Simulation summary

Calculations on TiHf2SiO8 [I-4m2, no. 119] (pressure: 3 GPa) with DD-r2SCANH yield a calculated E_gap of 6.60 eV. With PBEsol+DMFT, we obtain for AlNb2B6 [P6/mmm] a largest local d moment surviving at long times in the paramagnet of 0.100 μ_B, a maximum short-time (τ = 0) d-shell moment of 1.679 μ_B and a ratio of the quasiparticle effective mass to the band mass of 1.056. With r²SCAN, we obtain for titanium tantalum aluminum carbide (Ti3TaAl2C2) [P3m1, no. 156] (with the lattice vectors of Ti3TaIn2C2) a density of states within about 0.2 eV of the Fermi energy of 0.371 states/eV per atom. With CHGNet 0.3.0 (machine-learned potential), we obtain for Si7C [P-4m2] (+1% biaxial strain in the (001) plane) (remark: doubtful: it relaxed to a cell whose proportions differ from the given one's by over 8%) a strain energy Es of 0.447 meV atom⁻¹ and a mean in-plane normal stress in the tension-positive convention of 0.446 GPa. In the lab, MnN (theta-MnN, tetragonally distorted NaCl type, I4/mmm) shows an ordered moment of 3.3 μB (for Mn, 300 K, neutron powder diffraction). Calculations on tetragonal MnN with r2SCAN+rVV10 yield a density of states within about 0.4 eV of the Fermi energy of 0.300 states/eV per atom and a largest on-site spin moment of 3.419 μ_B. With r²SCAN, we obtain for Mg3PtPd2 intermetallic [P4/mmm, no. 123] a volume per atom of 15.6 A^3/atom. Calculations on Cu2HgSnSe2Te2 [Fmm2] (+0.5% uniaxial strain along [010]) with SevenNet-0 (machine-learned potential) (remark: without LO-TO splitting) yield a highest optical phonon frequency at Γ of 177 cm^-1. Calculations on HgZn3STe3 [R3m] with N12 yield a volume per atom of 27.5 A^3/atom. Calculations on Sn2ZrS3Se3 [P3m1, no. 156] (-0.75% axial strain in the [11-20] direction) with rVV10 yield a strain energy Es of 0.434 meV atom⁻¹ and a uniaxial stress (+ tensile, − compressive) of -0.744 GPa. Calculations on CoAsO4 [C2/m, no. 12] (pressure: 6 GPa) with DFT-LDA yield a volume per atom of 9.1 A^3/atom. With HSE, we obtain for Zn3SeC3 [P-6m2] a min. optical phonon freq. at Γ (imag. as negative) of -496.4 cm^-1. Calculations on scandium indium fluoride (Sc2InF7) [Cmmm, no. 65] with SG4 yield an electron effective mass of 2.45 m_e.